First-principles data

With GGA-PBEsol, we obtain for the LaFeSi(100) surface [P4/nmm, No. 129] (10.1 Å film) (remark: doubtful) an avg. NN distance r_NN of 2.445 Å, a z_max − z_min of the slab's atomic positions of 8.637 Å and a shortest nearest-neighbor distance of 2.254 Å. Measurements on Sn (Fd-3m) find a band gap of 0 eV (at an unstated temperature). With GGA-PBE, we obtain for diamond cubic tin a calculated band gap of 0.00 eV. With PET-OMat-S (machine-learned potential), we obtain for the Cr₃MnGaAl(110) surface [P4mm, No. 99] (6.1 Å film) a surface energy σ of 2.00 J m⁻². Measurements on ZrGeO4 (I41/a) find a volume of 10.41 Å³/atom (diffraction). With PET-OMAD-S (machine-learned potential), we obtain for scheelite zirconium germanate an atomic volume of 10.4 Å3/atom. Calculations on the MgNiO₂(101̄0) surface [R3̄m, No. 166] (5.2 Å film) with GGA-PBE yield a total magnetic moment per atom of 0.33 μ_B/atom. Calculations on the (110) surface of TaNbRu2 [P4/mmm] (6.4 Å film) with GGA-PBEsol yield a surface energy σ of 2.65 J m⁻². Calculations on a neutral vacancy on the cobalt sublattice (V_Co) in cobalt triantimonide skutterudite (32-atom cell) with GGA-PBE yield a calculated HOMO-LUMO gap of 0.000 eV. Calculations on As substituting for Se (site 3 of 3) in a sheet of In2Ga2Se3Te (8.33% As) with HSE06+D3(BJ) (remark: doubtful) yield an E_vac − E_VBM of 5.68 eV.